Computed values

GAM predicts that ZnAg4Cu2O8 in I4/mmm has a volume of 16 Å³/atom.

sX-LDA gives In substituting for Tl in LiTlSe2 in I-42d (1 in 8) a computed widest gap near the Fermi level of 1.401 eV and a computed gap between filled and empty levels of 1.401 eV.

r2SCAN meta-GGA predicts that the (010) surface of AlInSe2 in Cc (4.3 Å thin film) (remark: doubtful: it includes the strain energy of another functional's geometry) has a surface energy of 0.3 J/m2.

r2SCAN+D4 predicts that a neutral Te-on-Cl antisite in SbTeCl in P3m1 (27-atom cell, from the pure elements) (remark: doubtful: it includes the strain energy of another functional's geometry) has a formation energy of 1.7 eV.

r2SCAN meta-GGA predicts that substitutional C on the As site in SC16 gallium monoarsenide in Pa-3 (12.5% C-doped) has a computed gap between filled and empty levels of 0.000 eV.

r2SCAN meta-GGA gives the (010) surface of Rb2PdPtO4 in Amm2 (12.1 Å film) a density of states within about 0.2 eV of the Fermi level of 0.736 states/eV per atom.

DFT (PBEsol) predicts that the (100) surface of Au2Ba8P in C2/m (6.6 Å thin film) has a density of states within about 0.2 eV of the Fermi level of 1.474 states/eV per atom.

r2SCAN meta-GGA predicts that the (010) surface of SnGaBa2As in P21/m (4.6 Å thin film) has an electron affinity of 2.4 eV.

r2SCAN+rVV10 gives the (100) surface of Cu4Mg2Ca in I4/mmm (6.6 Å thin film) (remark: doubtful: it includes the strain energy of another functional's geometry) a surface energy of 1.4 J/m2.

DFT (PBEsol) gives neutral interstitial Na in Na2FrP in Pmmn (pure-element reservoirs, 32-atom supercell) a formation energy of 1.1 eV.

r2SCAN meta-GGA gives Pt3TiTa4 in Cmmm a density of states within about 0.4 eV of the Fermi level of 0.717 states/eV per atom and an energy of mixing from Ta5Pt3 and Ti5Pt3 in the Cmmm structure of 0.576 meV/atom.

HSE06+D3 gives a nanosheet of Sb2SSe2 in R-3m (2-layer) a computed band gap of 0.7 eV. In experiments on Sb2SSe2 (alloy, Pnma), the band gap is 1.25 eV (nanostructure, optical absorption).

EV93 gives the neutral Mg vacancy (next to 2 Ag, 5 La, 4 Mg and 1 Pt) in AgPtLa2Mg4 in Amm2 (32-site supercell) a density of states within about 0.4 eV of the Fermi level of 0.642 states/eV per atom.

DFT-LDA gives the (11-20) surface of NiCu3 in P-6m2 (6.2 Å film) (remark: doubtful: it includes the strain energy of another functional's geometry) a surface energy of 2.8 J/m2.

DFT (PBEsol) predicts that Co2Sc2Si in C2/c has a density of states within about 0.2 eV of the Fermi level of 0.855 states/eV per atom, a shear modulus (Hill average) of 45.05 GPa, a Young's modulus (Hill average) of 121.7 GPa, a Poisson's ratio (Hill average) of 0.351, a longitudinal speed of sound in a polycrystal of 6.069 km/s and a transverse speed of sound in a polycrystal of 2.910 km/s.

BEEF-vdW gives substitutional Pb on the Bi site in BiZr2As in P63/mmc (sublattice concentration 1/8) a density of states within about 0.4 eV of the Fermi level of 0.451 states/eV per atom.